DFT results

Formula	Space group	Case	expt.	Method	Remark	Result
EuCu5	P6/mmm	-	ordered moment = 7 μB (single crystal, for Eu, 2 K, saturation magnetisation), saturation moment per atom = 1.167 μB (single crystal, 2 K, saturation magnetisation)	r2SCAN	-	largest atom-resolved magnetic moment 6.73 Bohr magnetons; magnetization 0.93 T; magnitude of the spin polarization at the Fermi level 22 %; energy by which FM order is favored over the best competing order 16 meV per magnetic atom
HgU2O7	C2/m	-	-	r2SCAN+rVV10	-	mean atomic volume 13.2 Å³ per atom
SrAlSiN3	Cc	-	-	HSE06	-	calculated Eg (direct) 4.74 eV
orthorhombic RhCu6Au	Immm, orthorhombic	-	-	r2SCAN	-	mean atomic volume 12.7 Å³ per atom
beryllium-doped diamond (C) with [Be] = 10^18.4 cm⁻³ grown at 1700 °C	-	-	-	VASP (PBEsol)	an upper limit	common logarithm of the compensating charge per cubic centimetre 12
hexagonal BaLa2Au3Si3 (0001)	P-6m2, hexagonal	a different cut	-	PBE	-	γ_surf 0.95 J/m^2
LuBi3(AsO4)4	P-4m2	-	-	r2SCAN	-	magnetization M 0.00 μB per atom
orthorhombic Mg3(BO3)2	Pnnm, orthorhombic	-	density = 3.1 g/cm³ (kotoite, measured specific gravity)	r2SCAN	-	volumetric mass density 3.10 g/cm3; E_hull (compound itself excluded from the hull) -11 meV/atom; cohesive energy of the solid 6.03 eV atom⁻¹
orthorhombic Cs2TiS3	Cmcm, orthorhombic	-	-	HSE06	-	calculated Eg 2.23 eV
Cs6LaSc(AsO4)4	P2/m	-	-	NEVPT2	-	energy of the ⁴T2 crystal-field band of trivalent chromium 1.46 eV; position of the Cr³⁺ ⁴T_1(⁴F) absorption band 2.35 eV
RbHo3Al10C10	P-3m1	-	-	r2SCAN	-	volumetric mass density 5.11 g/cm3; E_hull (compound itself excluded from the hull) 46 meV/atom
monoclinic FeCoAs2	P21/m, monoclinic	-	-	r2SCAN	-	E_form -0.13 eV atom⁻¹